When HgSiO₃ (space group Pnma, no. 62) is calculated with r2SCAN, the energy of formation is -1.90 eV/atom. We ran r2SCAN on SrAg2 (space group P6/mmm) and found that its volume is 26.6 Å³/atom. In the lab, SrAg2 (Imma) shows a volume of 25.57 Å³/atom (diffraction). We ran HSEsol on KMgInSb₂ (space group I-4m2, no. 119) and found that its volume is 31.7 Å³/atom. When Ba2Hg2O3I2 (space group P-1) is calculated with r2SCAN, the net moment is 0.00 μB/atom. When Ta₂BAs₂ (space group P-3m1, no. 164) is calculated with r2SCAN+rVV10, the density is 10.10 g/cm³, the energy above competing phases is 292 meV/atom, the cohesive energy is 6.23 eV/atom and the states at Fermi level is 0.43 per eV per atom. We ran r2SCAN+rVV10 on Rb2FeI4 (space group P21) and found that its calculated least direct gap is 0.88 eV. When Cs₂CoMnF₆ (space group Fm-3m, no. 225) is calculated with r2SCAN+rVV10, the lead of parallel spins over the best other order is -55 meV per magnetic atom. We ran HSEsol on ordered Cs₀.₇₅Rb₀.₂₅Br (space group Pm-3m, no. 221) and found that its energy of formation is -1.92 eV/atom. When NiMnI₂ (space group P3m1, no. 156) is calculated with r2SCAN+rVV10, the density is 5.95 g/cm³, the energy above competing phases is 290 meV/atom and the cohesive energy is 3.14 eV/atom. When zinc blende copper monobromide is calculated with r2SCAN, the density is 5.27 g/cm³, the energy above competing phases is 48 meV/atom and the cohesive energy is 2.94 eV/atom. When it is measured, the density is 5.26 g/cm³ (γ, X-ray density) and the cohesive energy is 133 kcal/mol (four-coordinate structure). We ran HSE06 on Sr₂(PO₄)F (space group I-42d, no. 122) and found that its calculated band gap is 6.77 eV. When RbBF4 (space group P4/n) is calculated with an optimally tuned hybrid (PBE-based), the tuned share of exact exchange at short range is 48.6 % and the spread of the Wannier function that it's tuned on is 1.23 Å². We ran r2SCAN+U on K₂CoPdF₆ (space group P2₁/c, no. 14) and found that its largest atomic moment is 2.57 μB, its magnetisation is 0.08 T and its lead of parallel spins over the best other order is -131 meV per magnetic atom. We ran r2SCAN on Li₆MgSn (space group Fm-3m, no. 225) and found that its volume is 19.4 Å³/atom. When Ca₂Lu₂Si₂O (space group I4/mmm, no. 139) is calculated with r2SCAN, the net moment is 0.00 μB/atom. We ran r2SCAN on LaRuRhGa₃ (space group P-6m2, no. 187) and found that its density is 8.55 g/cm³, its cohesive energy is 4.69 eV/atom and its states at Fermi level is 0.60 per eV per atom. When LiZnPS₄ (lithium zinc thiophosphate) (space group P-42₁m, no. 113) is calculated with r2SCAN+rVV10, the calculated band gap is 2.88 eV. In experiments on LiZnPS4 (I-4), the optical gap is 3.38 eV (at an unstated temperature). We ran r2SCAN+U on quadruple perovskite CeCu3Fe4O12 (space group Im-3) and found that its largest atomic moment is 3.89 μB, its magnetisation is 0.00 T, its size of the spin polarisation at Fermi level is 0.0 % and its lead of parallel spins over the best other order is -121 meV per magnetic atom. We ran derived from the RPA on formation and cohesion (on PBEsol's orbitals) on ordered K₀.₅Na₂.₅Bi (space group P4/mmm, no. 123) and found that its formation energy per Na atom by the RPA is -0.76 eV. We ran r2SCAN+rVV10 on ReOCl₄ (space group I4, no. 79) and found that its largest atomic moment is 0.29 μB, its magnetisation is 0.00 T and its lead of parallel spins over the best other order is -1 meV per magnetic atom. We ran PBE on MoCrCo₂B₆ (space group Amm2, no. 38) and found that its shear modulus is 176 GPa and its Young's modulus is 439 GPa. We ran r2SCAN+U on Li2MnF4 (space group P21/c) and found that its density is 3.17 g/cm³ and its energy above competing phases is 34 meV/atom. We ran PBE on Cs₂PbBr₆ (space group Fm-3m, no. 225) and found that its energy of formation is -1.13 eV/atom. We ran HSE06 on Cr₂SbAsO₆ (space group R3, no. 146) and found that its calculated least direct gap is 4.32 eV and its density is 4.25 g/cm³.